We ran r²SCAN on Li6AsS5At (P1) and found that its volume is 21.1 Å³ per atom.

We ran r²SCAN on Mo2Pd9Zn (P4/mmm) and found that its volume is 14.8 Å³ per atom.

We ran r2SCAN+rVV10 on Cu2Br3 (Imm2) and found that its volume is 24.4 Å³ per atom.

We ran r²SCAN on Y2CuAu4Al3 (P-4m2) and found that its volume is 19.2 Å³ per atom.

We ran r2SCAN+rVV10 on BaSrPtGe (R3m) and found that its volume is 35.6 Å³ per atom.

We ran r²SCAN on DyAsSe (Pnma) and found that its volume is 22.2 Å³ per atom.

When Y2Si (P-62m) is calculated with r²SCAN, the volume is 25.4 Å³ per atom.

We ran r²SCAN on Ca3Au4In2Ga2 (P-3m1) and found that its volume is 22.8 Å³ per atom.

We ran r²SCAN on LaN (F-43m) and found that its volume is 22.0 Å³ per atom. Experimentally, LaN (Fm-3m) has a volume of 18.50 Å³/atom (diffraction).

When LaMgGa4 (P6/mmm) is calculated with r²SCAN, the volume is 20.4 Å³ per atom.

When Ba3MgGe2 (Ibam) is calculated with r²SCAN, the volume is 35.2 Å³ per atom.

We ran r²SCAN on LaYPd5Ga2 (P4/mmm) and found that its volume is 18.5 Å³ per atom.

We ran r2SCAN+rVV10 on RbRaBi (P63/mmc) and found that its volume is 44.1 Å³ per atom.

When ZrTi6Sn6 (P6/mmm) is calculated with r²SCAN, the volume is 20.4 Å³ per atom.

We ran r²SCAN on K2Li(SCN)3 (Pna21) and found that its volume is 20.4 Å³ per atom.

We ran r2SCAN+rVV10 on FrRb3At4 (Cmmm) and found that its volume is 55.0 Å³ per atom.

When K3BiTa2O9 (P-3m1) is calculated with r²SCAN, the volume is 13.2 Å³ per atom.

We ran r²SCAN on CaPt(PO4)2 (P-3) and found that its volume is 11.5 Å³ per atom.

We ran r2SCAN+U on Mn4Ta2O9 (Cc) and found that its volume is 11.7 Å³ per atom.

We ran r²SCAN on LaUS3 (Pnma) and found that its volume is 24.0 Å³ per atom.

We ran r²SCAN on Mn2Rh3Sb (P-3m1) and found that its volume is 15.0 Å³ per atom.

When Ta6CrAl (Pm-3) is calculated with r²SCAN, the volume is 17.2 Å³ per atom.

When Zr5Pb3Ge (P63/mcm) is calculated with r²SCAN, the volume is 22.2 Å³ per atom.

We ran r²SCAN on Ag14ZnSn (Amm2) and found that its volume is 17.5 Å³ per atom.

We ran r²SCAN on LiAg2CuCl6 (P1) and found that its volume is 21.9 Å³ per atom.

When Na5YW4O16 (I41/a) is calculated with r²SCAN, the volume is 14.2 Å³ per atom. Measurements on Na5YW4O16 (I41/a) find a volume of 14.26 Å³/atom (300 K, diffraction).

When ScAu8 (I4/mmm) is calculated with r²SCAN, the volume is 17.8 Å³ per atom.

When Ni2MnIrO8 (Cmmm) is calculated with r2SCAN+U, the volume is 10.0 Å³ per atom.

We ran r²SCAN on VCo3Pt12 (P4/mmm) and found that its volume is 14.6 Å³ per atom.

We ran r²SCAN on ZrTi2AgN (P4/mmm) and found that its volume is 15.4 Å³ per atom.

When Cu11Sb3 (Amm2) is calculated with r²SCAN, the volume is 14.0 Å³ per atom. Experiment gives Cu11Sb3 (Amm2) a volume of 13.92 Å³/atom (diffraction).

We ran r2SCAN+rVV10 on CH3NdO7S (P43) and found that its volume is 10.5 Å³ per atom. Measurements on it find a volume of 10.93 Å³/atom (293 K, diffraction).